First-principles data

Within PBEsol, YAl2BN4 (space group No. 8) (external pressure of 6 GPa) is found to have an orientationally averaged effective hole mass (harmonic average) of 0.763 m0.

Y2Ga3AlN6 (space group Cm) was studied in AM05, where its orientationally averaged effective hole mass (harmonic average) equals 1.228 m0.

rhombohedral antimony (space group No. 166) (+2.25% shear deformation between [0001] and [1-100]) was studied in PET-OMat-S (machine-learned potential), where its E_strained − E_unstrained equals 1.198 meV per atom and its shearing stress (τ) equals 0.512 GPa.

Within r²SCAN, GaSbP2 (space group P-4m2) (at 1.5 GPa) is found to have an electronic DOS g(EF) of 0.441 states/eV per atom and a mean Fermi velocity ⟨vF⟩ of 5.744 10⁵ m/s.

SiGe5N8 (space group No. 6) ((001) biaxial strain, ε = +2.4%) was studied in LDA, where its orientationally averaged effective hole mass (harmonic average) equals 1.281 m0.

Within PBE, Zn3SeTe2 (space group No. 156) is found to have an average electron effective mass of 0.08 m0.

A two-dimensional crystal of germanium telluride (-1.5% in-plane biaxial strain) was studied in RPBE, where its electron affinity χ equals 3.29 eV.

Within PBEsol, BiIn2GaO6 (space group R3) is found to have an orientationally averaged effective hole mass (harmonic average) of 1.961 m0.

A two-dimensional crystal of MgCdCl4 (uniaxially strained in-plane by +4%, normal to a shortest lattice vector) was studied in r²SCAN, where its ionization potential (IP) equals 8.21 eV.

MoSeTe (space group No. 187) ((0001) biaxial strain, ε = -1%) was studied in PBE+D3(BJ), where its E_strained − E_unstrained equals 2.792 meV per atom and its mean in-plane stress σ∥ (positive = tensile) equals -1.971 GPa.

Within r²SCAN, rock-salt SrS (space group Fm-3m) is found to have a calculated electronic band gap of 2.90 eV. As measured, it has a band gap of 4.1 eV (298 K).

Zn5SSe2Te2 (space group No. 160) ([11-20] axis strained uniaxially by +1.2%) was studied in PET-MAD-S 1.6 (machine-learned potential), where its E_strained − E_unstrained equals 0.739 meV per atom and its uniaxial stress σ (positive in tension) equals 0.841 GPa.

Within PBEsol, ScYGaN3 (space group No. 156) is found to have a lowest optical-branch frequency at the BZ center (negative for an imaginary mode) of 93.56 cm^-1, a one-third of the trace of the high-frequency dielectric tensor of 9.800 and an orientationally averaged refractive index in the long-wavelength limit of 3.131.

Within EAM (force field), AgAl3 (space group No. 123) ((001) biaxial strain, ε = -1%) is found to have a cell volume per atom of 16.5 Å³/atom.

TaHg3 (space group Pm-3m) was studied in r²SCAN (remark: doubtful), where its average DOS within approximately ±0.2 eV of the Fermi level equals 0.319 states/eV per atom and its mean Fermi velocity ⟨vF⟩ equals 6.304 10⁵ m/s.

Within PBEsol, Ir2Pd (space group No. 139) ((001) biaxial strain, ε = +1.6%) is found to have a strain component in the direction normal to (001) of -1.711 %.

Within PBEsol, BaCaW2O8 (space group No. 82) (ε_biax = -1.5% in the (001) plane, all other strains zero) is found to have an E_strained − E_unstrained of 4.212 meV per atom and a mean in-plane stress σ∥ (positive = tensile) of -2.912 GPa.

In3GaAl2Sb6 (space group No. 115) was studied in PW91 (remark: doubtful: the gap is so narrow that the bands may be inverted), where its orientationally averaged effective hole mass (harmonic average) equals 0.050 m0.

HgZn2Sn3P6 (space group No. 115) was studied in r2SCANh, where its calculated electronic band gap equals 0.81 eV.

cubic barium zirconate ((110) biaxial strain, ε = +2.4%) was studied in PBE, where its one-third of the trace of the high-frequency dielectric tensor equals 4.885, its orientationally averaged refractive index in the long-wavelength limit equals 2.210 and its lowest optical-branch frequency at the BZ center (negative for an imaginary mode) equals 27.36 cm^-1. Experiment gives unstrained BaZrO3 (Pm-3m) an electronic permittivity of 4.

Within rev-vdW-DF2, Ge2Sb2Te5 (space group Cm) is found to have a cell volume per atom of 32.2 Å³/atom.

Within LAK, Pb2SeTe (space group Cm) (remark: doubtful: it includes the strain energy of another functional's geometry) is found to have a formation energy of -0.52 eV per atom.

Within PBE, tungsten trisulfide (space group No. 221) (remark: doubtful) is found to have an energy relative to the P6/mmm phase of 44.01 meV per atom.

IrRhNiAl3 (space group P3m1) was studied in PBEsol, where its length of lattice vector a equals 4.175 Å, its lattice parameter c equals 5.123 Å, its ρ equals 9.337 g cm⁻³ and its mean NN distance equals 2.529 Å.

spinel manganese gallate was studied in PBEsol, where its ρ equals 5.740 g cm⁻³, its mean NN distance equals 2.004 Å, its length of lattice vector a equals 8.425 Å and its mean bond length between the Ga site and its 6 nearest neighbours equals 2.003 Å. When it is measured, a = 8.451 Å (powder diffraction).

Within GW (G₀W₀@PBE), zincblende hafnium carbide is found to have a calculated electronic band gap of 0.55 eV.

Within PBE, wurtzite beryllium oxide ((0001) biaxial strain, ε = +3.6%) is found to have an E_strained − E_unstrained of 25.93 meV per atom and a mean in-plane stress σ∥ (positive = tensile) of 15.65 GPa.

PbZnS2 (space group Cm) (+1.5% biaxial strain in the (010) plane, other dimensions held) was studied in PBEsol, where its average electron effective mass equals 0.21 m0.

Within GFN1-xTB (tight binding), GeSi9 (space group No. 160) ([1-100] axis strained uniaxially by -1%) (remark: doubtful: the gap is so narrow that the bands may be inverted) is found to have an average electron effective mass of 0.34 m0.

Within r²SCAN, FePdNi2 (space group No. 160) is found to have a length of lattice vector a of 2.607 Å, a lattice parameter c of 24.92 Å, a ρ of 9.500 g cm⁻³, a mean NN distance of 2.509 Å, a minimum distance from Pd to its nearest neighbors of 2.607 Å and a longest Pd bond length in the first coordination shell of 2.653 Å.

MnSiN2 (space group Cm) (-4.5% uniaxial strain along [001], other dimensions held) was studied in PBE, where its net spin moment equals 0.00 μB per atom.

SnSiGe2 (space group No. 160) ([0001] axis strained uniaxially by +0.8%) was studied in GFN1-xTB (tight binding), where its E_strained − E_unstrained equals 0.537 meV per atom and its uniaxial stress σ (positive in tension) equals 0.758 GPa.